{"formula": "hexagonal Zn2Zr3O8", "sg": "#186", "xc": "r²SCANh", "calculated energy band gap [eV]": 4.8}
{"formula": "cubic MnRhZn6(111) slab", "sg": "#225", "xc": "r2SCAN", "surface formation energy [J/m2]": 1.1}
{"formula": "GdAsTe", "sg": "Pnma", "xc": "r2SCAN", "remark": "without scattering by spins", "κ_lat along the a axis at 300 K from the phonon Boltzmann equation in r2SCAN [W m-1 K-1]": 4.32, "lattice contribution to the thermal conductivity along b at 300 K (Boltzmann transport, r2SCAN meta-GGA) [W m-1 K-1]": 6.54, "lattice thermal conductivity along the c axis at 300 K (BTE, r2SCAN) [W m-1 K-1]": 3.19, "average lattice thermal conductivity κL at 300 K without isotope scattering (Boltzmann transport equation, r2SCAN) [W m-1 K-1]": 4.79, "lattice contribution to the thermal conductivity at 300 K, maximized over direction (Boltzmann equation, r2SCAN functional) [W m-1 K-1]": 6.54}
{"formula": "monoclinic Ca2Hf3O8", "sg": "#12", "xc": "Boltzmann equation in r²SCAN", "wave-like tunneling fraction of the lattice thermal conductivity at 300 K from the Boltzmann transport equation with r2SCAN [%]": 4.09, "ratio of maximum to minimum directional lattice thermal conductivity at 300 K from the Boltzmann transport equation with the r2SCAN functional": 1.73, "r2SCAN BTE phonon thermal conductivity κph in the direction of poorest heat conduction at 300 K [W m-1 K-1]": 5.20, "mode-averaged phonon linewidth normalized by frequency at 300 K with the r2SCAN meta-GGA [%]": 1.8, "isotropic average of the lattice thermal conductivity at 300 K at the r2SCAN level [W m-1 K-1]": 7.14}
{"formula": "monoclinic Mg2FeTa2O8", "sg": "#15", "case": "temperature: 300, mass of: Ta, mass: 92.9", "xc": "Boltzmann equation in r²SCAN+U, with Ta's mass set to 92.9", "remark": "without scattering by spins", "r2SCAN+U phonon thermal conductivity in the b direction at 300 K from the Boltzmann transport equation with one element's atomic mass changed [W m-1 K-1]": 4.95, "κph ∥ c (300 K, phonon BTE, r2SCAN+U, mass of one atomic species changed) [W m-1 K-1]": 6.04}
{"formula": "CrB-type yttrium monosilicide(111) slab", "xc": "r2SCAN", "surface formation energy [J/m2]": 1.2}
{"formula": "tetragonal CaMnSb2", "sg": "#129", "xc": "r²SCAN+DMFT at 600 K with a fixed double counting", "remark": "with mostly assumed scattering", "DMFT power factor in the paramagnetic state at 600 K [μW/(cm K²)]": 0.0, "electronic thermal conductivity κe in the paramagnetic state at 600 K from DMFT [W m-1 K-1]": 31.4}
{"formula": "hexagonal Al4SiC4", "sg": "#186", "case": "temperature: 300, grain: 1", "xc": "r2SCAN", "lattice contribution to the thermal conductivity at 300 K, maximized over direction (Boltzmann equation, r2SCAN functional) [W m-1 K-1]": 32.26, "average lattice thermal conductivity κL at 300 K without isotope scattering (Boltzmann transport equation, r2SCAN) [W m-1 K-1]": 28.49, "r2SCAN BTE 4ph share of heat-carrying phonon scattering at T = 300 K [%]": 3.4, "thermal-conductivity-weighted median phonon mean free path at 300 K from r2SCAN BTE calculations [nm]": 47.2, "κ_lat along the a axis at 300 K from the phonon Boltzmann equation in r2SCAN [W m-1 K-1]": 32.26, "lattice contribution to the thermal conductivity along b at 300 K (Boltzmann transport, r2SCAN meta-GGA) [W m-1 K-1]": 32.26}
{"formula": "orthorhombic Mg2InSbN4", "sg": "#31", "case": "temperature: 300, mass of: Mg, mass: 118.0", "xc": "Boltzmann equation in r²SCAN, with Mg's mass set to 118", "coherence fraction κC/(κP + κC) at 300 K from r2SCAN BTE calculations with one element's mass modified [%]": 0.34, "four-phonon scattering fraction for heat-carrying modes at 300 K from the Boltzmann transport equation with r2SCAN and an altered atomic mass for one element [%]": 4.0, "mean free path Λ50 at which the normalized cumulative κ_lat reaches 0.5 (r²SCAN BTE, one element's mass modified, T = 300 K) [nm]": 237.4, "BTE-calculated LTC along the a axis at 300 K using r2SCAN with one element assigned a different mass [W m-1 K-1]": 48.09, "r2SCAN lattice thermal conductivity κ_lat in the b direction at 300 K from the Boltzmann transport equation with one element's mass altered [W m-1 K-1]": 41.44, "phonon thermal conductivity in the c direction at 300 K from the BTE with r2SCAN force constants and one element assigned a different mass [W m-1 K-1]": 50.62}
{"formula": "rhombohedral MgCoTi(AsO4)3", "sg": "#161", "xc": "r²SCAN+U", "phonon mean free path at 50% cumulative lattice thermal conductivity at 300 K (BTE, r2SCAN+U) [nm]": 31.6, "r2SCAN+U BTE 4ph share of heat-carrying phonon scattering at T = 300 K [%]": 16.8}
{"formula": "tetragonal La2ZnSb4", "sg": "#115", "xc": "the Boltzmann equation for a metal (on r²SCAN's electron-phonon coupling, with PBEsol's spin-orbit correction)", "r2SCAN electron mean free path at 300 K, including any spin-orbit correction [nm]": 5.5, "ρph(300 K) [μΩ·cm]": 43.31, "r2SCAN square-wire resistivity ρ (w = 8 nm, T = 300 K, any SOC correction included) [μΩ·cm]": 54.1, "Drude relaxation time at 300 K (r2SCAN, with any spin-orbit correction) [fs]": 6.2, "resistivity along the most resistive direction divided by that along the least resistive (r²SCAN, any spin-orbit correction included)": 6.23, "lowest principal value of ρe-ph at 300 K from r2SCAN with any correction for spin-orbit interaction [μΩ·cm]": 31.19}
{"formula": "orthorhombic FeCoB2", "sg": "#26", "xc": "r2SCAN", "shear modulus [GPa]": 155, "elastic modulus (E) [GPa]": 392}
{"formula": "orthorhombic calcium scandate", "sg": "#62", "xc": "r2SCAN", "remark": "without LO-TO splitting", "maximum zone-center phonon frequency (no LO-TO splitting) [cm-1]": 693}
{"formula": "tetragonal nitrogen(111) slab", "sg": "#136", "xc": "r²SCAN+rVV10", "surface formation energy [J/m2]": 0.1}
{"formula": "Sc2TlS", "sg": "R-3m", "xc": "r2SCAN", "formation energy from the elements [eV atom⁻¹]": -1.3}
{"formula": "monoclinic CuHgInTe3(51-2) slab", "sg": "#8", "xc": "r²SCAN+rVV10", "surface formation energy [J/m2]": 0.4}
{"formula": "orthorhombic YFe5Ga7(101) slab", "sg": "#44", "xc": "r2SCAN", "surface formation energy [J/m2]": 1.5}
{"formula": "9R-barium ruthenate", "sg": "#166", "xc": "r2SCAN", "cell volume per atom [Å³/atom]": 14, "expt.": "volume 13.78 Å³/atom (diffraction)"}
{"formula": "rock-salt magnesium sulfide", "sg": "#225", "xc": "r²SCAN+rVV10, quasi-harmonic to first order", "r2SCAN-calculated average linear thermal expansivity at T = 300 K [×10⁻⁶ K⁻¹]": 15.0, "average linear thermal expansion coefficient from 300 to 1000 K calculated with r2SCAN [×10⁻⁶ K⁻¹]": 16.2, "average Grüneisen parameter at 300 K (r2SCAN)": 1.69, "(∂P/∂T)_V at 300 K (r2SCAN) [MPa/K]": 3.58, "expt.": "linear thermal expansion coefficient 14.6 10⁻⁶/K (cubic)"}
{"formula": "rhombohedral Lu2SiI2", "sg": "#166", "xc": "r2SCAN", "conduction-band density of states effective mass [m₀]": 1.73, "valence-band DOS effective mass [m₀]": 2.02, "smallest splitting between the lowest and next conduction bands near the conduction band minimum [eV]": 2.62, "lightest principal electron mass [m₀]": 0.23, "effective electron mass mn* in the direction of largest mass [m₀]": 8.22, "absolute CBM offset between spin channels [eV]": 0.00}
{"formula": "β-lead(II) oxide", "sg": "#57", "xc": "HSE06+D3", "calculated energy band gap [eV]": 2.9, "expt.": "band gap 2.7 eV (at an unstated temperature)"}
{"formula": "MoFe2 Laves phase", "sg": "P63/mmc", "case": "(11-22) surface", "xc": "r2SCAN", "surface formation energy [J/m2]": 2.6}
{"formula": "tetragonal Ag2CdSiTe4", "sg": "#121", "xc": "r²SCAN+rVV10", "κ_lat along the a axis at 300 K from the phonon Boltzmann equation in r2SCAN [W m-1 K-1]": 0.81, "lattice contribution to the thermal conductivity along b at 300 K (Boltzmann transport, r2SCAN meta-GGA) [W m-1 K-1]": 0.81, "lattice thermal conductivity along the c axis at 300 K (BTE, r2SCAN) [W m-1 K-1]": 0.63, "thermal-conductivity-weighted median phonon mean free path at 300 K from r2SCAN BTE calculations [nm]": 14.4, "average lattice thermal conductivity κL at 300 K without isotope scattering (Boltzmann transport equation, r2SCAN) [W m-1 K-1]": 0.76, "r2SCAN BTE 4ph share of heat-carrying phonon scattering at T = 300 K [%]": 30.8}
{"formula": "tetragonal V2B", "sg": "#87", "xc": "r2SCAN", "magnetization M [μ_B/atom]": 0.0}
{"formula": "Hf2Ni3As3", "sg": "Pnma", "xc": "r2SCAN", "maximum zone-center phonon frequency without the nonanalytic correction [cm-1]": 305, "lowest optical phonon frequency [cm-1]": 51, "RMS phonon frequency [cm-1]": 182.5}
{"formula": "orthorhombic Mg2ZrIr3", "sg": "#65", "xc": "r²SCAN, with independent particles", "imaginary refractive index k of the film at 193 nm": 2.17, "film refractive index at 193 nm": 1.40, "thickness for OD 3 at 193 nm [nm]": 50}
{"formula": "MgZnSeS", "sg": "P3m1", "case": "(10-10) surface", "xc": "r2SCAN", "surface formation energy [J/m2]": 0.5}
{"formula": "tetragonal dihafnium silicide", "sg": "#140", "xc": "r2SCAN", "shear modulus [GPa]": 109, "elastic modulus (E) [GPa]": 263}
{"formula": "LaSnO", "sg": "P4/nmm", "xc": "r²SCAN+rVV10", "magnetization M [μ_B/atom]": 0.0}
{"formula": "tetragonal Fe2Co3", "sg": "#139", "xc": "r2SCAN", "principal plasma energy ratio ħω_p,mid/ħω_p,max": 1, "solar absorption efficiency of a flat surface [%]": 37, "visible light transmission (VLT) at 10 nm film thickness [%]": 28, "Q_LSP (−ε′/ε″) at 633 nm": 0.12, "reflectance R at λ = 633 nm [%]": 52, "reflectance difference between polarizations at 633 nm [points]": 5}
{"formula": "cubic Zn3BeSe4", "sg": "#215", "case": "bands: r2scan, direction: fastest, kelvin: 300, field: 100, length: 50", "xc": "Monte Carlo on r²SCAN's valleys", "mean electron velocity over the first 50 nm of travel (E = 100 kV/cm) [10⁷ cm/s]": 2.81, "Monte Carlo electron mobility along the field [cm² V⁻¹ s⁻¹]": 650}
{"formula": "tetragonal AgGaAl2As2Te2", "sg": "#115", "xc": "HSE06", "cell volume per atom [Å³/atom]": 27}